Computed values

Crystal, Space group, Case, experiment, Functional, Remark, Result
ordered Mg0.5Zn0.5O, Cm, +2.4% [010] uniaxial strain, -, TPSS, -, conduction-band effective mass 0.26 m_e
tin(IV) fluoride (SnF4), I4/mmm, at 2 GPa, SnF4 (I4/mmm) at ambient pressure: volume = 13.01 Å³/atom (diffraction), PET-OMat-S+D3(BJ) (machine-learned potential), -, average volume per atom 13.1 A^3/atom
CdFeCoO4, Imma, -, -, PBE+U, -, average volume per atom 11.5 A^3/atom
NiNbS4, P-6m2, "(0001) biaxial strain, ε = +1.2%", -, PBE+D3(BJ), -, unit-cell parameter a 3.408 angstrom; cell length c 10.73 angstrom; crystal density 4.303 g/cm³; mean nearest-neighbor separation 2.345 angstrom; minimum distance from Ni to its nearest neighbors 2.249 angstrom; longest Ni bond length in the first coordination shell 2.249 angstrom
NbSTe, -, ultrathin sheet, -, RPBE, doubtful, WF 4.84 eV
Ga4SbN3, P-43m, in the Ga4AsN3 lattice, -, LAK, -, D(E) averaged from about 0.2 eV below to about 0.2 eV above E_F 0.191 states/eV per atom
Au2O3Cl, R-3m, -, -, SevenNet-0 (machine-learned potential), -, shear modulus (VRH average) 10.00 GPa; Young's modulus (Voigt–Reuss–Hill average) 28.54 GPa; C11 75.24 GPa; C12 45.96 GPa; C13 66.13 GPa; C33 125.1 GPa
ordered In0.25Al0.75N, Cm, +1.5% [010] uniaxial strain, -, LAK, doubtful, hole effective mass m_h* harmonically averaged over directions 1.675 m_e
GeSi2O6, C2, -0.75% [001] uniaxial strain, -, DFT (PBEsol), -, conduction-band effective mass 0.53 m_e
manganese titanate-I, -, -, "ordered moment = 4.529 μB (for Mn, 5 K, neutron powder diffraction)", HSE03, -, calculated minimum direct band gap 3.174 eV; highest spin moment of any atom 4.517 Bohr magnetons
MgRu6As2P2, Amm2, "(001) biaxial strain, ε = -1%", -, PET-MAD-S 1.6 (machine-learned potential), -, strain energy 3.169 meV per atom; average in-plane stress (σ_xx + σ_yy)/2 (tensile > 0) -3.588 GPa
K2NaAs, P6_3/mmc, -, -, HSE06@PBE, -, calculated minimum direct band gap 0.818 eV
ordered Cd0.5Zn0.5O, P3m1, in the MgZnO2 lattice, -, MACE-MPA-0 (machine-learned potential), without LO-TO splitting, highest phonon wavenumber at q = 0 (without LO–TO splitting) 641 cm⁻¹
beta-silicon nitride, P6_3/m, "(10-10) biaxial strain, ε = -0.8%", "unstrained Si3N4 (P63/m): volume = 10.39 Å³/atom (150 K, diffraction)", RPBE, -, average volume per atom 10.7 A^3/atom
PdAuSn8, C222, -, -, DFT (PBEsol), -, D(E) averaged from about 0.2 eV below to about 0.2 eV above E_F 0.386 states/eV per atom
iron telluride (FeTe), -, ultrathin sheet, -, WC, -, highest spin moment of any atom 1.903 Bohr magnetons
Y2CdS4 thiospinel, -, "(001) biaxial strain, ε = +3%", -, GLLB-SC, -, hole effective mass m_h* harmonically averaged over directions 0.757 m_e
ordered Sc0.8In0.2N, R-3m, -, -, DFT-LDA, -, unit-cell parameter a 3.173 angstrom; cell length c 38.52 angstrom; crystal density 5.411 g/cm³; mean nearest-neighbor separation 2.226 angstrom
Pt3Zn3TlSn, Amm2, -, -, DFT (PBE), -, average volume per atom 17.8 A^3/atom
Nb4MoCN4, R3m, -, -, optB86b-vdW, -, D(E) averaged from about 0.2 eV below to about 0.2 eV above E_F 0.462 states/eV per atom
LaLi2GaO4, C2/m, at 10 GPa, -, HSE06@PBE, -, calculated minimum direct band gap 4.350 eV
ScGaP2O8, P-4, "(001) biaxial strain, ε = -1%", -, DFT (PBE), doubtful: it includes the strain energy of another functional's geometry, strain energy 1.202 meV per atom
InAlO3, C2/m, -, -, DFT (PBEsol), -, conduction-band effective mass 0.25 m_e
MgCd2O3, P-3m1, -, -, HSE06@PBE, -, calculated E_g 1.85 eV
Hf2ZrS4Se2, -, "ultrathin sheet, uniaxial strain of +1.6% parallel to the shortest primitive vector", -, DFT (PBE), -, calculated E_g 0.99 eV
ordered W0.5Mo0.5S0.5Se1.5, P3m1, "(0001) biaxial strain, ε = +2%", -, GFN1-xTB (tight binding), -, average volume per atom 19.4 A^3/atom
GaTe, -, sheet, -, DFT-LDA, -, conduction-band effective mass 0.27 m_e
Fe3Co2Ni, Cmmm, "(001) biaxial strain, ε = +1%", -, DFT (PBE), -, longest Fe bond length in the first coordination shell 2.964 angstrom; strain along the (001) plane normal -1.774 %
beta-quartz silica, -, "(10-10) biaxial strain, ε = +3%", -, Vashishta (force field), -, frequency of the lowest Γ-point optical mode (negative values denote imaginary frequencies) -82.63 cm⁻¹
elpasolite dipotassium sodium hexafluoroaluminate, -, "(110) biaxial strain, ε = +3%", unstrained K2NaAlF6 (Fm-3m): volume = 13.36 Å³/atom (diffraction), PET-OMat-S (machine-learned potential), -, average volume per atom 14.6 A^3/atom
gadolinium vanadate (GdVO4), I4_1/amd, "(110)-plane biaxial strain: +2%, cell clamped out of plane", -, DFT (PBE), -, hole effective mass m_h* harmonically averaged over directions 4.764 m_e; highest spin moment of any atom 6.780 Bohr magnetons; strain energy 8.987 meV per atom; average in-plane stress (σ_xx + σ_yy)/2 (tensile > 0) 5.309 GPa
Mn6FeNi, Pm-3, -, -, DFT (PBE), doubtful, shear modulus (VRH average) 86.37 GPa; Young's modulus (Voigt–Reuss–Hill average) 234.4 GPa; C11 477.1 GPa; C12 172.0 GPa; C44 57.88 GPa; Voigt-Reuss-Hill Poisson ratio ν_VRH 0.357